Calculated properties

Cu2CdPb (Fm-3m) | GGA-PBEsol | ΔE<sub>f</sub>: 0.3 eV atom⁻¹
rhombohedral AuPt (R-3m, No. 166) | PET-MAD-S 1.6 (machine-learned potential) | Hill-averaged shear modulus G<sub>H</sub>: 35.24 GPa | aggregate Young's modulus Y (VRH): 99.34 GPa | C<sub>11</sub>: 267.5 GPa | C<sub>12</sub>: 158.2 GPa | C<sub>13</sub>: 146.0 GPa | C<sub>33</sub>: 221.3 GPa
orthorhombic PtSi (Pnma), +2% uniaxial strain along [100] | PET-OMAD-S (machine-learned potential) | E(ε) − E(0): 2.412 meV/atom | uniaxial stress (tension positive): 2.592 GPa
h-scandium nitride, initial structure: wurtzite | GGA-PBE | volume per atom: 14 A^3/atom [experiment: ScN (Fm-3m): volume = 11.39 Å³/atom (diffraction)]
monoclinic Au<sub>3</sub>Pd<sub>2</sub>Pt<sub>2</sub>Rh (P2/m, No. 10), -2% isotropic strain within the (001) plane | DFT-LDA (remark: doubtful) | net magnetization: 0.0 μ_B/atom
Ga3AlAs4 (Cm), +1% biaxial strain in the (001) plane | MACE-MPA-0 (machine-learned potential) | E(ε) − E(0): 1.581 meV/atom | mean in-plane stress σ<sub>∥</sub> (positive = tensile): 1.057 GPa
B2 RuV (Pm-3m, No. 221), -1% isotropic strain within the (001) plane | WC | electronic density of states near the Fermi level (within about 0.2 eV): 1.486 states/eV per atom | mean Fermi speed: 3.223 10⁵ m/s
YSc4InN6 (Cm) | PET-OMAD-S (machine-learned potential) | volume per atom: 12 A^3/atom
orthorhombic NbTa<sub>2</sub>ZrN<sub>4</sub> (Cmmm, No. 65), under 1.5 GPa | r²SCAN | electronic density of states near the Fermi level (within about 0.2 eV): 0.369 states/eV per atom
Cu3Au-type Cu<sub>3</sub>Pt | GGA-PBEsol (remark: without LO-TO splitting) | highest optical phonon frequency at Γ: 243 cm⁻¹
Hf2Ti2Mn5Ni3 (P63/mmc) | GGA-PBE | largest on-site spin moment: 1.470 μ_B
triclinic ZnMg<sub>3</sub>Si<sub>4</sub>P<sub>8</sub> (P1, No. 1) | GGA-PBEsol | reciprocal of the direction-averaged inverse hole effective mass: 0.408 m0
cubic hafnium oxide | WC | volume per atom: 11 A^3/atom [experiment: volume = 11.15 Å³/atom (diffraction)]
triclinic Hf<sub>3</sub>Se<sub>2</sub>S<sub>4</sub> (P-1, No. 2) | r²SCAN+D3(BJ) (remark: doubtful) | average electron effective mass: 0.56 m0
CdCl2-type nickel chloride, +1% isotropic strain within the (0001) plane | DFT-LDA | wavenumber of the lowest-lying optical phonon at the Brillouin zone centre (negative if imaginary): 183.3 cm⁻¹
Pb₄SSeTe₂ (R3m, no. 160) | DFT-LDA (remark: doubtful: the gap is so narrow that the bands may be inverted) | reciprocal of the direction-averaged inverse hole effective mass: 0.090 m0
orthorhombic TaSrP<sub>2</sub>Cl (Ima2, No. 46) | PET-OMAD-S (machine-learned potential) (remark: without LO-TO splitting) | highest optical phonon frequency at Γ: 537 cm⁻¹
rhombohedral iron(III) fluoride (R-3c, No. 167), [11-20], [1-100] shear strain component = +3.38% | r²SCAN | net magnetization: 0.0 μ_B/atom
ordered W<sub>0.5</sub>Mo<sub>0.5</sub>Se<sub>2</sub>, atomically thin sheet | HSE06@PBE | ionization energy: 5.3 eV
zincblende tin monosulfide | rev-vdW-DF2 | total-energy difference E − E_Pnma: 356.2 meV/atom
Ge<sub>2</sub>SbScSe<sub>5</sub>, atomically thin sheet, strained -2% along both in-plane axes | GGA-PBEsol (remark: doubtful) | reciprocal of the direction-averaged inverse hole effective mass: 0.205 m0
tetragonal Al<sub>2</sub>Zn<sub>2</sub>Rb (I4/mmm, No. 139) | GGA-PBEsol (remark: without LO-TO splitting) | highest optical phonon frequency at Γ: 254 cm⁻¹
β-silicon carbide | PBE+D3(BJ) | volume per atom: 10 A^3/atom [experiment: volume = 10.35 Å³/atom (diffraction)]
rhombohedral ordered Cd<sub>0.5</sub>Zn<sub>0.5</sub>S (R3m, No. 160), -0.5% isotropic strain within the (10-10) plane | GGA-PBEsol | wavenumber of the lowest-lying optical phonon at the Brillouin zone centre (negative if imaginary): 52.61 cm⁻¹
orthorhombic Ag<sub>2</sub>NiPd (Pmmm, No. 47), ferromagnetic (010) planes stacked antiferromagnetically | GGA-PBEsol (remark: doubtful: it includes the strain energy of another functional's geometry) | energy with respect to the ferromagnetically initialized state: 3.92 meV per Ni atom
monoclinic Ga<sub>3</sub>P<sub>2</sub>As (Cm, No. 8) | GGA-PBEsol | volume per atom: 21 A^3/atom
PdAg (Pm) | GGA-PBEsol | calculated density: 11.50 g/cm³ | avg. NN distance r<sub>NN</sub>: 2.772 Å | unit-cell edge length a: 4.842 Å | cell length b: 2.794 Å | c: 6.865 Å | β angle of the conventional unit cell: 90.04 °
hexagonal Sn<sub>3</sub>Zn<sub>2</sub>O<sub>8</sub> (P6<sub>3</sub>mc, No. 186), -1% isotropic strain within the (0001) plane | HSE06@PBE | calculated direct band gap: 3.370 eV
orthorhombic CuV<sub>2</sub>Ge<sub>4</sub> (Cmcm, No. 63) | GGA-PBE | volume per atom: 15 A^3/atom
ordered In<sub>0.5</sub>Ga<sub>0.5</sub>S, atomically thin sheet | GGA-PBE (remark: doubtful) | EA: 4.4 eV
hexagonal manganese bismuth (P6<sub>3</sub>/mmc, No. 194) | r²SCAN | electronic density of states near the Fermi level (within about 0.2 eV): 0.352 states/eV per atom | mean Fermi speed: 6.988 10⁵ m/s | spin polarization near the Fermi level: 21.48 % | largest on-site spin moment: 4.067 μ_B [experiment: ordered moment = 4 μB (low-temperature phase, NiAs type, for Mn, 10 K, neutron diffraction)]
orthorhombic FeAs<sub>2</sub>O<sub>6</sub> (Pmna, No. 53) | PBE+U | unit-cell edge length a: 13.36 Å | cell length b: 4.999 Å | c: 4.749 Å